Simulation summary

crystal & space group & theory & K$_{0}$ [GPa] & experimental value \\
\hline
hexagonal ordered GaSe$_{0.75}$S$_{0.25}$ & P6$_{3}$mc, #186 & r²SCAN+rVV10 & 33 & - \\
tetragonal ScBiSe & P4/nmm, #129 & r²SCAN+rVV10 & 55 & - \\
rhombohedral Al$_{3}$Ca$_{2}$Si & R$\bar{3}$m, #166 & r2SCAN & 66 & - \\
monoclinic Sr$_{3}$TeO$_{6}$ & P2$_{1}$/c, #14 & r²SCAN+rVV10 & 117 & - \\
hexagonal PbNi & P6$_{3}$/mmc, #194 & r2SCAN & 102 & - \\
orthorhombic Zr$_{3}$Hf$_{6}$O & Cmc2$_{1}$, #36 & r2SCAN & 120 & - \\
rhombohedral Pd$_{4}$La$_{3}$ & R$\bar{3}$, #148 & PBEsol & 83 & - \\
tetragonal VSmO$_{4}$ & I4$_{1}$/amd, #141 & r2SCAN & 134 & bulk modulus 129 GPa (powder, high-pressure X-ray diffraction in methanol-ethanol-water) \\
orthorhombic VTiB$_{2}$ & Amm2, #38 & r2SCAN & 247 & - \\
orthorhombic AlYGd & Pnma, #62 & r2SCAN & 54 & - \\
tetragonal GaSc$_{4}$S$_{3}$ & I4/mmm, #139 & r²SCAN+rVV10 & 97 & - \\
LiBaP & P63/mmc & r2SCAN & 42 & - \\
olivine-type SnCa$_{2}$S$_{4}$ & - & r²SCAN+rVV10 & 44 & - \\
ZnSe & Fm-3m & r²SCAN+rVV10 & 85 & ZnSe (zincblende, F-43m): bulk modulus 62 GPa (ultrasonic) \\
TiNi3Al2 & P-3m1 & r2SCAN & 179 & - \\
hexagonal LiCl & P6$_{3}$mc, #186 & r2SCAN & 26 & LiCl (Fm-3m): bulk modulus 29.7 GPa (ultrasonic) \\